Simulation summary

compound  space group  system  theory  remark  result  lab value
C3Ge2Sn5  P3m1, #156  sheared by +3.38% between the [1-100] and [11-20] axes  WC  doubtful  density of states within about 0.2 eV of the Fermi level 0.182 states/eV per atom  -
hexagonal Laves phase Os2Y  -  (0001) in-plane biaxial strain of +3.6%  LDA  -  density of states within about 0.4 eV of the Fermi level 1.027 states/eV per atom  -
AlB2-type B2Cr  -  -  LDA  -  density of states within about 0.2 eV of the Fermi level 0.851 states/eV per atom; mean Fermi velocity 2.642 10⁵ m/s; spin polarisation near the Fermi level 48.23 %; largest spin moment on one atom 0.692 μB  ordered moment = 0.5 μB (hexagonal C32 (AlB2-type), single crystal, for Cr, neutron scattering)
MoWCu2Rh2  Imm2  -  r2SCAN  -  density of states within about 0.2 eV of the Fermi level 0.960 states/eV per atom  -
BaCdNH  P63mc  -  PBEsol  doubtful: two programs disagree under PBEsol  calculated smallest direct gap 1.226 eV  -
F6KSb  Fm-3m, #225  -  PBEsol  without LO-TO splitting  highest zone-center phonon 642 cm-1  -
LaMoO4  I41/amd, #141  constrained to the GdMoO4 lattice  HSE06  -  magnetic moment 0.17 μB/atom  -
CaI6K2Pb  Fm-3m, #225  constrained to the K2CaPbBr6 lattice  HSE06  -  onset of strong absorption (10 per μm) 4.167 eV; reflectance at 589 nm 12.94 %; refractive index at 589 nm 2.124; extinction coefficient at 589 nm 0.000; refractive index at 193 nm 2.419; extinction coefficient at 193 nm 1.319  -
Co7V  P-6m2, #187  -  SevenNet-l3i5 (machine-learned potential)  -  volume 10.8 Å³/atom  -
Pd2PtYb  P4/mmm, #123  (001) in-plane biaxial strain of +1.6%  PBEsol  -  volume 16.0 Å³/atom  -
Ag3Nb  Fm-3m, #225  -  RPA@r²SCAN  -  formation energy 0.36 eV/atom  -
C2H6Cl5TaTe  Cmc21, #36  external pressure of 4 GPa  r²SCAN+rVV10  doubtful  electron effective mass 2.82 m_e  -